| crystal | space group | system | method | result | experimental value |
|---|---|---|---|---|---|
| hexagonal SrZnOTe | #186 | - | GW (G0W0@PBEsol) | calculated smallest valence-to-conduction band gap at the same k-point 3.035 eV | - |
| monoclinic BiIn2GaTe6 | #8 | - | HSE06+D3(BJ) | calculated smallest valence-to-conduction band gap at the same k-point 1.135 eV | - |
| orthorhombic CsNaTa2O6 | #38 | - | HSE06@PBE | calculated smallest valence-to-conduction band gap at the same k-point 4.352 eV | - |
| Li3N | P6/mmm | +1.2% biaxial strain in the (0001) plane | GW (G0W0@PBE) | calculated smallest valence-to-conduction band gap at the same k-point 1.946 eV | - |
| monoclinic SrMg4O5 | #12 | +1.5% biaxial strain in the (001) plane | SCAN+rVV10 | calculated smallest valence-to-conduction band gap at the same k-point 4.050 eV | - |
| rhombohedral Mg2YSbO6 | #146 | - | DD-r2SCANH | calculated smallest valence-to-conduction band gap at the same k-point 6.865 eV | - |
| BeCu2GeS4 | I-4 | -1.5% biaxial strain in the (001) plane | hybrid DFT (HSE06) | calculated smallest valence-to-conduction band gap at the same k-point 2.594 eV; median optical transition energy E_med 7.070 eV; E_strain 2.977 meV atom⁻¹; mean biaxial stress (tension positive) -1.796 GPa | - |
| trigonal ScTlSe2O8 | #164 | - | DFT (r2SCAN) | calculated smallest valence-to-conduction band gap at the same k-point 4.414 eV | - |
| triclinic ZnAg2SiTe3S | #1 | - | PBEsol+D3 | calculated smallest valence-to-conduction band gap at the same k-point 0.735 eV | - |
| rhombohedral PtN2O2 | #166 | +2.4% uniaxial strain along [1-100] | HSE06+D3(BJ) | calculated smallest valence-to-conduction band gap at the same k-point 3.712 eV; median optical transition energy E_med 6.984 eV | - |
| hexagonal neon (Ne) | #194 | - | rVV10 | calculated smallest valence-to-conduction band gap at the same k-point 11.76 eV | Ne (Fm-3m): band gap = 21.48 eV |
| orthorhombic Bi2Se3 | Pnma | +0.75% biaxial strain in the (001) plane | hybrid DFT (HSE06) | calculated smallest valence-to-conduction band gap at the same k-point 1.483 eV | unstrained Bi2Se3 (tetradymite, R-3m): band gap = 0.27 eV (298 K) |